Simulation summary

compound & symmetry & system & theory & remark & volume [Å³ per atom] & expt. \\
\hline
Li3O & P-31m & - & r²SCAN & - & 14.7 & - \\
In2Ga2S3Se & P3m1 & under an applied pressure of 3 GPa & r2SCAN+D3(BJ) & - & 22.9 & - \\
Ag2CuGeS4 & I-4 & - & r2SCAN+SOC & - & 20.7 & - \\
CuAu2BiSe4 & I-42m & - & GGA-PBEsol & - & 25.5 & - \\
Ba2ZnSi & R3m & - & r²SCAN & - & 37.2 & - \\
Hg3SeTe2 & Pmm2 & - & rev-vdW-DF2 & - & 34.8 & - \\
Y3PdCu2 & P4/mmm & - & GGA-PBEsol & - & 20.4 & - \\
BaAl2O4 & C2 & -2.4% uniaxial strain along [001] & PET-OMat-S (machine-learned potential) & - & 15.3 & unstrained BaAl2O4 (P6322): volume 14.88 Å³/atom (diffraction) \\
beryllium peroxide & Pa-3 & - & AM05 & - & 6.5 & - \\
CdZn4S2Te3 & R3m & -0.8% (10-10) biaxial strain & HSE06 & - & 26.2 & - \\
MgScInGa & Pmmm & - & r²SCAN & - & 19.9 & - \\
Z-phase TaCrN & P4/nmm & - & GGA-PBEsol & - & 10.9 & - \\
NiZn2 & P-3m1 & - & r²SCAN & - & 12.6 & - \\
Fr2K2OCl2 & I4/mmm & - & r²SCAN & - & 34.3 & - \\
ordered PtSe0.5S0.5 & Fmmm & uniaxial strain ε = -2.25% along [100] & r²SCAN & - & 19.9 & - \\
NaCu3O2 & P2 & - & HISS & - & 14.5 & - \\
InAl3N3As & Pm & - & LDA & - & 13.8 & - \\
Fe3CoSn8 & P422 & - & HSEsol & doubtful: the cell isn't fully relaxed & 19.3 & - \\
Sr3BiBr3 & Pm-3m & - & r2SCAN+SOC & - & 38.7 & - \\
sodium fluorotitanate & P-62m & - & GGA-PBEsol & - & 10.5 & Na2TiF6 (P-3m1): volume 13.93 Å³/atom (diffraction) \\
CoCuSn2 & P-3m1 & - & r²SCAN & - & 17.6 & - \\
AgTlI2 & I4/mcm & at 1 GPa & GGA-PBEsol & - & 30.7 & AgTlI2 (I4/mcm) at ambient pressure: volume 33.30 Å³/atom (diffraction) \\
HfZrS3Te & P3m1 & - & r2SCAN+D3(BJ) & - & 24.5 & - \\
ZrTi2N3 & P-6m2 & - & GGA-PBEsol & - & 10.1 & - \\